{"compound": "CCrNNb", "space_group": "R3m", "method": "DFT-PBE", "formation energy per atom [eV per atom]": -0.51}
{"compound": "hafnium monophosphide", "space_group": "Fm-3m", "method": "PET-OMAD-S (machine-learned potential)", "bulk modulus B [GPa]": 154}
{"compound": "Al2CdHgIn2O8", "space_group": "Pm", "system": "(001)-plane biaxial strain: -1.6%", "method": "DFT-PBE", "E_strain [meV per atom]": 4.661, "average in-plane stress (σxx + σyy)/2 (tensile > 0) [GPa]": -3.604}
{"compound": "WO3", "space_group": "Pm-3m", "system": "-1% biaxial strain in the (110) plane", "method": "DFT-PBE", "E_strain [meV per atom]": 4.124, "average in-plane stress (σxx + σyy)/2 (tensile > 0) [GPa]": -4.480}
{"compound": "GaInTe4Zn", "space_group": "C2", "system": "+3% biaxial strain in (001), no Poisson relaxation", "method": "LAK", "remark": "doubtful", "CBM effective mass [m₀]": 0.14}
{"compound": "Cl4Cs6O", "space_group": "R-3c", "system": "[11-20] axis strained uniaxially by +1.6%", "method": "PET-OMAD-S (machine-learned potential)", "mean atomic volume [Å^3/atom]": 37.5, "experiment": "unstrained Cl4Cs6O (R-3c): volume = 38.18 Å³/atom (diffraction)"}
{"compound": "OPb6Te5", "space_group": "C2/m", "system": "(001)-plane biaxial strain: -1.2%", "method": "GFN1-xTB (tight binding)", "mean atomic volume [Å^3/atom]": 26.5}
{"compound": "Ge2Si2TaTi", "space_group": "F222", "method": "LAK", "DOS within ~0.2 eV of EF [states/eV per atom]": 0.273}